Simulation summary

AlGa2B2N5 (R3m, No. 160) by DFT (PBEsol) → elastic constant C33 609.5 GPa, elastic constant C44 107.1 GPa, Poisson's ratio νH in the Hill approximation 0.298, Vickers hardness (empirical model) 16.48 GPa, vL (polycrystal) 8.911 km s⁻¹, transverse sound velocity vt of the polycrystalline aggregate 4.777 km s⁻¹
Ni2CuAl (I4/mmm) by DFT (LDA) (remark: doubtful: it includes the strain energy of another functional's geometry) → energy per atom referenced to the P4/mmm structure 10.21 meV/atom
CuAgSrGe2 (I-4m2, No. 119) by hybrid DFT (HSE06) → average volume per atom 20.3 Å³/atom
Fe2LaGe (R-3m, No. 166) by DFT (PBEsol) (remark: doubtful: it relaxed to a cell whose proportions differ from the given one's by over 8%) → average volume per atom 18.3 Å³/atom
SnCa2S3 (P-3m1, No. 164) by DFT (r2SCAN) (remark: without LO-TO splitting) → highest phonon wavenumber at q = 0 (without LO–TO splitting) 303 1/cm
MgSiO3 post-perovskite (Cmcm), +2% uniaxial strain along [010] by DFT (PBEsol) → E_strained − E_unstrained 3.615 meV/atom, σ (uniaxial, tension positive) 7.511 GPa
Zn2Hg2CdS5 (I-4m2, No. 119), on the lattice of CdHg2Zn2Se5 by MACE-MPA-0 (machine-learned potential) (remark: without LO-TO splitting) → highest phonon wavenumber at q = 0 (without LO–TO splitting) 232 1/cm
tetragonal FeSi2, -1.6% biaxial strain in the (001) plane by DFT (r2SCAN) (remark: without LO-TO splitting) → highest phonon wavenumber at q = 0 (without LO–TO splitting) 559 1/cm
Cu2GeS3 (Imm2, No. 44), +2.4% uniaxial strain along [001] by DFT (r2SCAN) → min. optical phonon freq. at Γ (imag. as negative) 69.23 1/cm
CsPSSe2 (Immm, No. 71) by TM → average volume per atom 31.3 Å³/atom
Hf8Pd (I4/mmm), at 3 GPa by DFT (r2SCAN) → D(E) averaged from about 0.2 eV below to about 0.2 eV above EF 1.306 states/eV per atom
InBr (Fm-3m) by DFT (LDA) → average volume per atom 32.2 Å³/atom [experimental value: InBr (Cmcm): volume = 32.67 Å³/atom (diffraction)]